Computed values

Q: What does PBE0+D3(BJ)-ATM give for a sheet of GaS (space group R-3m) (2 layers)?
A: The ionisation energy is 6.8 eV.
When GaS (P63/mmc) is measured, the ionisation energy is 6.5 eV (ultraviolet photoemission in ultrahigh vacuum).

Q: What does WC give for the (11$\bar{2}$0) face of wurtzite GaP (3.8-Å-thick slab)?
A: The ionisation energy is 5.8 eV.
As measured, GaP (F-43m) has an ionisation energy of 6.05 eV.